Computed values

[r2SCAN] rhombohedral Ni3Se2: V/N = 15 Å³ per atom; vs measured: volume = 15.22 Å³/atom (diffraction)